| crystal | space group | case | theory | result | lab value |
|---|---|---|---|---|---|
| Li2TaSbO6 | R-3, No. 148 | - | HSE06@PBE | computed lowest direct band-gap energy E_dir 5.046 eV | - |
| double perovskite Ba2ScNbO6 | Fm-3m | - | DFT (PBE) | static εr 64.8 | Ba2ScNbO6 (phase not stated): static permittivity 35.7 (ceramic, microwave) |
| SnPtS4 | - | 2D form | rSCAN | computed VBM–CBM gap 1.48 eV | - |
| AgCu3O2 | R-3m, No. 166 | 8 GPa | MACE-MPA-0+D3(BJ) (machine-learned potential) | cell volume per atom 12.8 Å3/atom | - |
| aurivilliusite (Hg2OI) | - | +1.6% uniaxial deformation along [100] | PBE+D3(BJ) | unit-cell edge length a 18.21 Å; lattice constant b 6.967 Å; unit-cell parameter c 6.629 Å; density 8.782 g/cm3; mean nearest-neighbour (NN) spacing 2.389 Å; d_min(O–first shell) 2.135 Å | Hg2OI (C2/c): a = 17.603, b = 6.981, c = 6.701 Å (crystal structure determination, on the paper's own axes) |
| CdTe | - | -2.4% uniaxial deformation along [110] | PBE0 | computed lowest direct band-gap energy E_dir 1.885 eV | unstrained CdTe (sphalerite, F-43m): band gap 1.5 eV (at Γ) |
| NaFeNb2O6 | P4/mmm, No. 123 | - | LDA+U | magnetic moment per atom 0.38 μB per atom | - |
| InGaO3 | R-3, No. 148 | biaxially strained by +1.6% in the (0001) plane | PBE+D3(BJ) | electron effective mass m* 0.17 m_e | - |